First-principles data

tetragonal BaIrRhB2 (I-4m2) by LAK => computed electronic band gap 0.00 eV
Sr2PbO4 (I4/mmm) by PBEsol => hole effective mass (harmonic mean over directions) 1.424 m₀
tetragonal AlB3N4 (P-4m2), +3.6% (001) biaxial strain by r2SCAN => lattice parameter a 2.767 Å, unit cell dimension c 7.618 Å, density 3.287 g/cm^3, average nearest-neighbor distance ⟨dNN⟩ 1.657 Å, min. Al–1NN distance 1.829 Å, longest center-to-vertex distance in the Al coordination polyhedron 1.829 Å
SrGa2O4 (Fd-3m) by r2SCAN+D4 => average volume per atom 12.5 Å³/atom; vs lab value: SrGa2O4 (P21/c): volume = 14.42 Å³/atom (diffraction)
tetragonal Ti2ZnAl (P4/mmm) by r2SCAN => density of states N(E) averaged over approximately EF ± 0.2 eV 0.879 states/eV per atom, avg. Fermi velocity vF 3.035 10⁵ m/s, direction-averaged ωp 4.144 eV, in-plane Drude plasma frequency 4.484 eV, Drude plasma frequency for light polarized along c 3.363 eV, bulk resistivity × MFP, directional mean 10.42 10⁻¹⁶ Ω m²
tetragonal Pt2B (P4/mmm) by RPA@PBEsol (remark: doubtful: it includes the strain energy of another functional's geometry) => ΔEf -0.07 eV/atom
cubic OsGa (Pm-3m), fixed FeGa cell by r2SCAN+rVV10 => density of states N(E) averaged over approximately EF ± 0.2 eV 0.599 states/eV per atom, avg. Fermi velocity vF 7.263 10⁵ m/s
monoclinic TiSTe (C2/m) by vdW-DF2 (remark: without LO-TO splitting) => maximum zone-center phonon frequency (no LO-TO splitting) 317 1/cm